Calculations on orthorhombic Cs2GeP2 (#72) (-2.4% biaxial strain in the (100) plane) with HSEsol+SOC yield a calculated band-gap energy of 1.8 eV.

With HISS, we obtain for cubic Ba2CrNbS6 (#225) (remark: not the ground state) a calculated band-gap energy of 0.8 eV.

Calculations on cubic Zr6PtCu (#200) with HISS yield a calculated band-gap energy of 0.0 eV.

When unstrained GeO2 (rutile, P42/mnm) is measured, the optical gap is 5.35 eV (direct-allowed transition). Calculations on alpha-PbO2-type GeO2 (Pbcn) (+3% shear strain between [010] and [100]) with TPSSh yield a calculated band-gap energy of 3.3 eV.

Calculations on SrPbHf2O6 (Imm2) (-2% uniaxial strain along [001]) with r2SCANh yield a calculated band-gap energy of 4.7 eV.

With r2SCAN, we obtain for monoclinic PbC2N2S2 (#15) a calculated band-gap energy of 2.9 eV.

With HSE12s+SOC, we obtain for trigonal Hf2TiTe6 (#164) (-2% biaxial strain in the (0001) plane) a calculated band-gap energy of 0.0 eV.

Measurements on unstrained La2O3 (P-3m1) find a band gap of 5.5 eV (optical edge). Calculations on hexagonal La2O3 (P-3m1) (+1.2% shear strain between [0001] and [11-20]) with DD-PBE0 yield a calculated band-gap energy of 5.7 eV.

When ZnS (phase not stated) is measured, the band gap is 3.7 eV (bulk). With HSE06, we obtain for 10H-ZnS a calculated band-gap energy of 3.4 eV.

With r2SCAN+rVV10, we obtain for monoclinic SnSeS4 (#10) a calculated band-gap energy of 1.2 eV.

Experimentally, As2S3 (amorphous) has an optical gap of 2.34 eV (optical absorption). With PBEsol+D3(BJ), we obtain for orthorhombic As2S3 (#62) a calculated band-gap energy of 1.0 eV.

With PBEsol, we obtain for Ag2PbS3 (Cmc21) (on the lattice of Ag2GeS3) a calculated band-gap energy of 0.0 eV.

With RS-DDH, we obtain for monoclinic Na2YScS4 (#10) a calculated band-gap energy of 3.3 eV.

With WC, we obtain for orthorhombic TaWMo2As4 (#38) (on the lattice of TaWMo2P4) a calculated band-gap energy of 0.0 eV.

With PBEsol, we obtain for rhombohedral GaAlNP (#160) (-0.5% biaxial strain in the (0001) plane) a calculated band-gap energy of 0.0 eV.

Calculations on cubic Mg7ZnSn4 (#215) (on the lattice of Mg7ZnGe4) with HSE06 yield a calculated band-gap energy of 0.0 eV.

With r2SCAN+SOC, we obtain for rhombohedral Ga5N3P2 (#160) a calculated band-gap energy of 0.0 eV.

With HSE06, we obtain for monoclinic PbCd3Se2Te2 (#8) a calculated band-gap energy of 1.5 eV.

Calculations on HfZrO4 (I-4m2) (+0.75% biaxial strain in the (001) plane) with r2SCAN yield a calculated band-gap energy of 4.5 eV.

When GeP (C2/m) is measured, the band gap is 0.9 eV. Calculations on trigonal GeP (#164) with PBEsol+D3(BJ) yield a calculated band-gap energy of 0.0 eV.

With PBEsol, we obtain for tetragonal LuSbO4 (#88) a calculated band-gap energy of 2.2 eV.

With HSEsol, we obtain for CaZrPd2 (P4/mmm) a calculated band-gap energy of 0.0 eV.

Calculations on Al3P2As (P3m1) with HSE06 yield a calculated band-gap energy of 2.1 eV.

With HISS, we obtain for tetragonal Nb8TeSe3 (#107) a calculated band-gap energy of 0.0 eV.